First-principles data

PBE0@PBE predicts that Pb2TlCsBr6 (space group Pmn21, orthorhombic) has a calculated band gap of 4.3 eV.
DFT (PBEsol) predicts that WHfCN(11-20) surface (space group P3m1, trigonal) (8.9 Å slab) has a calculated band gap of 0.0 eV.
DFT (PBEsol) gives the (11-20) surface of Cd2SeTe (space group R3m) (6.7 Å film) a calculated band gap of 1.4 eV.
SCAN gives Al2Se3(010) surface (space group Cc, monoclinic) (13.4 Å slab) a calculated band gap of 2.4 eV. Experimentally, bulk Al2Se3 (Cc) has a band gap of 3.1 eV.
DFT (PBEsol) gives Cu5Ni2(001) surface (space group C2/m, monoclinic) (14.9 Å slab) a calculated band gap of 0.0 eV.
r2SCAN meta-GGA gives a (100) slab of HfO2 (around 8 angstroms thick, outermost oxygen swapped out for selenium) a calculated band gap of 1.2 eV.
PBE0@PBE predicts that the (010) surface of Al3GaP4 (space group Cm) (3.9 Å film) has a calculated band gap of 3.6 eV.
DFT (PBEsol) predicts that MoTiN(100) surface (space group I-4m2, tetragonal) (8.4 Å slab) has a calculated band gap of 0.0 eV.
HSE06@PBE predicts that beta-Si3N4(0001) surface (space group P63/m, hexagonal) (5.9 Å slab) has a calculated band gap of 3.6 eV. As measured, bulk Si3N4 (amorphous) has a band gap of 5.0 eV (298 K).
SCAN gives InMg (space group Amm2, orthorhombic) a calculated band gap of 0.0 eV.
DFT (PBE) predicts that MoVN2(10-10) surface (space group P-3m1, trigonal) (4.8 Å slab) has a calculated band gap of 0.0 eV.
PBE+D3(BJ) gives Ta2S5 (space group C2/m, monoclinic) a calculated band gap of 0.0 eV.
HSEsol gives Ge2As2O (space group Cmc21, orthorhombic) a calculated band gap of 1.3 eV.
PBE+D3(BJ) gives ordered MgCl1.5Br0.5 (space group P-6m2, hexagonal) a calculated band gap of 2.9 eV.
DFT (PBE) gives the (010) surface of BaPI (space group Cc) (12.7 Å film) (remark: doubtful: the gap is so narrow that the bands may be crossed or inverted) a calculated band gap of 0.1 eV.
DFT-LDA gives an ultrathin sheet of ordered Sb2Se1.5Te1.5 (space group Cm, monoclinic) (2 monolayers) a calculated band gap of 0.3 eV. As measured, bulk Sb2Se1.5Te1.5 (alloy) has an optical gap of 0.09 eV (optical properties).
PBE0@PBE predicts that ordered GaTe0.5Se0.5 (space group P3m1, trigonal) has a calculated band gap of 1.4 eV. When GaTe0.5Se0.5 (alloy, monoclinic, C2/m) is measured, the band gap is 1.8 eV (nanostructure, photoluminescence).
HSE03 predicts that ordered Ga0.25Al0.75N (space group P-43m, cubic) has a calculated band gap of 4.4 eV. Experiment gives Ga0.25Al0.75N (alloy, P63mc) a band gap of 5.2 eV (film, doped, 295 K, photoluminescence).
DFT (PBEsol) predicts that ordered Cs0.25Rb0.75H (space group Pm-3m, cubic) has a calculated band gap of 2.2 eV.
HSE06 hybrid DFT gives EuGe2-type SrGe2(11-20) surface (4.1 Å slab) a calculated band gap of 0.3 eV.
DFT (PBEsol) predicts that the (100) surface of InGaAs2 (space group Pmn21) (4.2 Å film) has a calculated band gap of 1.5 eV. In the lab, Ga0.5In0.5As (alloy) shows a band gap of 0.8 eV (polycrystal, 100 K, direct, n = 5e16 to 2.5e18 cm-3, photoconductivity).
HSE06 hybrid DFT predicts that YScP2O8 (space group I-4m2) has a calculated band gap of 6.4 eV.
vdW-DF-cx gives GeO2 (space group P6422, hexagonal) a calculated band gap of 2.9 eV. Experiment gives GeO2 (amorphous) an optical gap of 5.63 eV.
HSE06@PBE gives an ultrathin sheet of InTe (space group R3m, rhombohedral) (3 monolayers) a calculated band gap of 1.2 eV. Experimentally, InTe (P63/mmc) has a band gap of 1.8 eV (film, 2 layers, scanning tunnelling spectroscopy).
DFT (PBE) gives InAgAu3(11-20) surface (space group P3m1, trigonal) (9.2 Å slab) a calculated band gap of 0.0 eV.
DFT (PBE) predicts that Cu2SeO5 (space group C2/m, monoclinic) has a calculated band gap of 0.0 eV.
HSE06@PBE gives an ultrathin sheet of InTeI (space group P21/c, monoclinic) (1 monolayer) a calculated band gap of 2.8 eV.
HSE06@PBE predicts that the (11-20) surface of CdAl2HfO6 (space group P-3m1) (3.4 Å film) has a calculated band gap of 4.4 eV.
HSE03 gives ordered PbS0.8Te0.2(11-20) surface (space group R-3m, rhombohedral) (8.6 Å slab) a calculated band gap of 1.7 eV.
WC predicts that ordered YTa0.5Nb0.5O4 (space group P2, monoclinic) has a calculated band gap of 3.5 eV.
PBE+D3 predicts that ordered Mg0.8Cd0.2O(010) surface (space group Immm, orthorhombic) (6.5 Å slab) has a calculated band gap of 2.3 eV.
vdW-DF2 predicts that NiTiSi2 (space group Pmn21, orthorhombic) has a calculated band gap of 0.0 eV.